When orthorhombic LuNbO4 (lutetium orthoniobate) (Pban) is calculated with HSE06, the density is 7.840 g/cm³, the mean distance to the nearest neighbour is 1.948 Å, the lattice constant a is 5.289 Å, the lattice constant b is 5.288 Å, the lattice constant c is 5.027 Å and the mean distance from the Lu site to its 6 nearest neighbours is 2.316 Å.
When A15 V3Ge (Pm-3n) is calculated with r²SCAN, the density is 7.051 g/cm³, the mean distance to the nearest neighbour is 2.438 Å, the lattice constant a is 4.736 Å and the mean distance from Ge to its 12 nearest neighbours is 2.647 Å. Measurements on it find a = 4.77 Å (powder).
When tetragonal W3Ta2V (P4/mmm) is calculated with r²SCAN, the density is 16.63 g/cm³, the mean distance to the nearest neighbour is 2.735 Å, the lattice constant a is 3.179 Å, the lattice constant c is 9.524 Å and the mean distance from the V site to its 8 nearest neighbours is 2.698 Å.
We ran r²SCAN on Na2RaSnSe4 (I-42m) and found that its density is 4.718 g/cm³, its mean distance to the nearest neighbour is 2.741 Å, its lattice constant a is 7.632 Å, its lattice constant c is 8.539 Å and its mean distance from Na to its 4 nearest neighbours is 2.854 Å.